Simulation summary

At the r2SCAN+U ΔSCF, scaled to measurement level, NaBa4Lu3H6O6 (space group P21/c, #14) shows an estimated lowest 4f→5d absorption energy of Ce³⁺ of 1.39 eV.
At the PBEsol ΔSCF, scaled to measurement level, BaMgBeAl2N4 (space group I4/m, #87) shows an estimated lowest 4f→5d absorption energy of Ce³⁺ of 2.05 eV.
According to r2SCAN+U ΔSCF, scaled to measurement, Sr3AlO4F (space group I4/mcm, #140) has an estimated lowest 4f→5d absorption energy of Ce³⁺ of 3.33 eV.
According to r2SCAN+U ΔSCF, scaled to measurement, CaSiN2 (space group Pca21) has an estimated lowest 4f→5d absorption energy of Ce³⁺ of 2.27 eV.
According to r2SCAN+U ΔSCF, scaled to measurement, Cs7Ca2H11 (space group I4/mmm, #139) has an estimated lowest 4f→5d absorption energy of Ce³⁺ of 2.21 eV.
At the r2SCAN+U ΔSCF, scaled to measurement level, LaLuO3 (lanthanum lutetium oxide) (space group Ibca, #73) shows an estimated lowest 4f→5d absorption energy of Ce³⁺ of 2.35 eV.
At the r2SCAN+U ΔSCF, scaled to measurement level, LiSr4B3N6 (space group Im-3m, #229) shows an estimated lowest 4f→5d absorption energy of Ce³⁺ of 2.66 eV.
According to r2SCAN+U ΔSCF, scaled to measurement, Sr3Al3TaSi2O14 (space group P321) has an estimated lowest 4f→5d absorption energy of Ce³⁺ of 3.73 eV.
According to PBEsol ΔSCF, scaled to measurement, GdBS3 (space group Pna21, #33) has an estimated lowest 4f→5d absorption energy of Ce³⁺ of 3.26 eV.
At the PBEsol ΔSCF, scaled to measurement level, Sr3(BO3)2 (space group R-3c) shows an estimated lowest 4f→5d absorption energy of Ce³⁺ of 3.43 eV.
According to r2SCAN+U ΔSCF, scaled to measurement, Li2SrCaMgSiN4 (space group P21/m, #11) has an estimated lowest 4f→5d absorption energy of Ce³⁺ of 1.15 eV.
At the PBEsol ΔSCF, scaled to measurement level, BaSrSiO4 (space group Pnma) shows an estimated lowest 4f→5d absorption energy of Ce³⁺ of 3.48 eV.